First-principles data

HSE06+D3 run on triclinic C5H4N2O3S2 (P-1), under 1 GPa pressure finished: theoretical Eg^dir = 3.352 eV
GGA-PBEsol run on tetragonal W6PtRh (P4/mmm), under 4.5 GPa pressure finished: mean atomic volume = 15.1 Å^3/atom
MACE-MPA-0 (machine-learned potential) run on tetragonal Sc5Pt4Hg (P4/mmm) finished: G_Hill = 37.90 GPa, Hill Young's modulus EH = 102.1 GPa, elastic constant C11 = 147.9 GPa, elastic constant C12 = 95.60 GPa, elastic constant C13 = 96.32 GPa, elastic constant C33 = 134.7 GPa
GGA-PBEsol run on tetragonal HgSnBi (I4mm), lattice fixed to that of InSnBi finished: average distance from each atom to its closest neighbor = 3.262 Å, average of the 12 shortest interatomic distances from the Hg site = 3.383 Å
r²SCAN run on orthorhombic NbGeO4 (Cmmm), (001) biaxial strain, ε = -1% finished: theoretical band gap = 0.00 eV
LC-ωPBE run on hexagonal tungsten disulfide (WS2) (P-6m2), (0001)-plane biaxial strain: +1.5%, cell clamped out of plane finished: theoretical band gap = 5.40 eV [expt.: WS2 (P-6m2): optical gap = 2.02 eV (film, 1 layer, photoluminescence band centre)]
GGA-PBEsol run on Pu (P21/m) (remark: doubtful) finished: electronic DOS in a window of about ±0.4 eV centered on the Fermi energy = 2.358 states/eV per atom, spin polarisation of the electronic states near the Fermi level = 2.27 %, largest atomic spin magnetic moment = 2.438 μB
WC run on tetragonal CdMnO3 (I4/mcm) (remark: not the ground state) finished: theoretical band gap = 0.00 eV
HSE06+D3 run on C8H6S2 (P21/c), -1.5% uniaxial strain along [001] finished: a-axis lattice constant = 8.593 Å, lattice parameter b = 5.853 Å, c lattice constant = 8.058 Å, D_calc = 1.447 g/cm3, average distance from each atom to its closest neighbor = 1.195 Å, shortest H–neighbor distance in the first coordination shell = 1.079 Å [expt.: C8H6S2 (P21/c): a = 7.734, b = 5.729, c = 8.933 Å (single crystal, 133 K, single-crystal X-ray diffraction, on the paper's own axes)]
r²SCAN run on monoclinic BaFeSeO6 (C2), AFM ↑↑↓↓ finished: theoretical band gap = 1.00 eV
AM05 run on orthorhombic Fe5Pt4Pd (Pmmm) finished: magnetization M = 1.61 μ_B/atom
HSE run on NaCrSe2 (P-3m1), at 4.5 GPa finished: theoretical band gap = 1.52 eV